DFT results

* LiAg2SbS4 in I-4, (112) surface: r2SCAN+rVV10 E_surf 0.47 J/m2
* NiIrSi4 in I4_1/amd, no. 141: DFT (r2SCAN) shear modulus G 60 GPa, Young's modulus of elasticity 162 GPa
* NaInTe2 in Ibam, no. 72: r2SCAN+rVV10 atomic volume 30.9 Å3/atom [experiment: NaInTe2 (I4/mcm): volume = 31.53 Å³/atom (diffraction)]
* Ag6BiO8(CO3) in R3m, no. 160: r2SCAN+rVV10 theoretical density 7.05 g/cm³, energy relative to competing phases 138 meV atom⁻¹, cohesive energy 3.61 eV per atom, DOS at the Fermi level 0.45 per eV per atom
* MnPd5Hg2 in C2/m: DFT (r2SCAN) bulk modulus B0 142 GPa
* ZnInO(PO4) in Pnma, no. 62: hybrid DFT (HSE06) theoretical bandgap energy 4.68 eV
* CdS2 in Pnnm, no. 58: r2SCAN+rVV10 net magnetization 0.00 μB per atom
* Ca2IrO4 in P-62m, no. 189: DFT (r2SCAN) atomic volume 12.0 Å3/atom [experiment: volume = 11.70 Å³/atom (diffraction)]
* La2MgTeSe3 in Pnma, no. 62, Ca(La): the study of a defect (r2SCAN, along one configuration coordinate) full width at half height of the defect luminescence band at room temperature 0.37 eV, Huang-Rhys factor of the defect 22.7
* LiAuF4 (lithium tetrafluoroaurate) in Cmc2_1, no. 36: r2SCAN+rVV10 theoretical density 6.08 g/cm³, cohesive energy 3.35 eV per atom
* Mg5Zn21Ga2Se28 in Cm: r2SCANh atomic volume 23.6 Å3/atom
* pyrochlore indium germanate: hybrid DFT (HSE06) theoretical bandgap energy 3.09 eV [experiment: In2Ge2O7 (C2/m): band gap = 4.43 eV]
* Li2CaO2 in P-3m1, no. 164: DD-r2SCANH DD-r2SCANH minimum direct gap minus fundamental gap 0.24 eV
* TlYSe2 in P6_3/mmc, no. 194: HSE06+D3 net magnetization 0.00 μB per atom
* (101) Mg2ZnN2 surface in I4/mmm, no. 139: DFT (r2SCAN) (remark: on (101), C next to Mg, H to Mg and N) CH4 dissociation barrier starting from the gas-phase molecule at the r2SCAN level 0.88 eV, Ea(CH4* dissociation, r2SCAN) 1.01 eV, r2SCAN transition-state energy for CH4 dissociation 0.88 eV
* (001) La8PdTa6WO32 surface in P1, no. 1: DFT (r2SCAN) (remark: may be polar) E_surf 1.07 J/m2
* Zr4C3Bi in P63/mmc: DFT (r2SCAN) formation enthalpy -0.89 eV per atom
* SrCaZr10Bi2N5 in Imm2, no. 44: DFT (r2SCAN) net magnetization 0.00 μB per atom
* (001) Cd4(SH)S3Cl surface in P2_1/m, no. 11: HSE06, as a correction to r2SCAN+rVV10 ionization energy of the lowest-energy surface (HSE06) 6.67 eV, electron affinity χ calculated with HSE06 4.06 eV
* Ti12O23(O2) in Cm, gap: HSE06, wavelength: 589, thickness: 500: r2SCAN with independent particles and HSE06's gap, at long wavelengths n(0) (IPA) 2.22, independent-particle birefringence Δn in the long-wavelength limit 0.071
* Co2Ni3Be4Si2 in Immm, no. 71: DFT (r2SCAN) bulk modulus B0 176 GPa
* OsSeS in P2_13, no. 198: DFT (r2SCAN) theoretical density 10.21 g/cm³, energy relative to competing phases 20 meV atom⁻¹, cohesive energy 4.87 eV per atom
* (01-15) SrTh2(CN2)2N2 surface in R-3m, no. 166: G0W0@r2SCAN, with the vacuum from r2SCAN E_vac − E_VBM (G0W0, lowest-energy surface) 4.45 eV, electron affinity from one-shot GW 1.39 eV
* ZnSb2O4 (zinc antimonite) in Pnma, no. 62: r2SCAN+rVV10 atomic volume 15.2 Å3/atom [experiment: ZnSb2O4 (P42/mbc): volume = 15.28 Å³/atom (diffraction)]
* KCa2Nb3O10 (potassium calcium niobate) in P2_1/m, no. 11: DFT (r2SCAN) (remark: no self-trapped carrier was found) EST (electron) 0.00 eV
* LaYGe2 in Pmn2_1, no. 31: DFT-PBEsol bulk modulus B0 79 GPa
* BaThO3 (barium thorate) in R3c, no. 161, (10-14) surface plane: r2SCAN+rVV10 E_surf 1.12 J/m2
* Dy2SiO5 in C2/c: hybrid DFT (HSE06) (remark: 4f levels left out) theoretical minimum direct band gap 5.89 eV, theoretical fundamental gap including spin–orbit effects 5.88 eV
* Ra4Sr3O2(O2)5 in C2/c, no. 15: hybrid DFT (HSE06) theoretical minimum direct band gap 3.88 eV, theoretical fundamental gap including spin–orbit effects 3.51 eV, theoretical density 6.81 g/cm³, energy relative to competing phases 78 meV atom⁻¹
* Au17InAl18S36 in Amm2, no. 38: B3LYP formation enthalpy -0.90 eV per atom
* BaSnSi5N8 in Pmn2_1, no. 31, B(Si): derived from HSE06, and from the study of a defect (r2SCAN, against HSE06's band edges, with one trapped carrier's self-interaction removed) ΔE between dopant acceptor level EA and nearest band edge 0.72 eV
* (51-2) AgCdGaTe3 surface in Cm, no. 8: r2SCAN+rVV10 E_surf 0.38 J/m2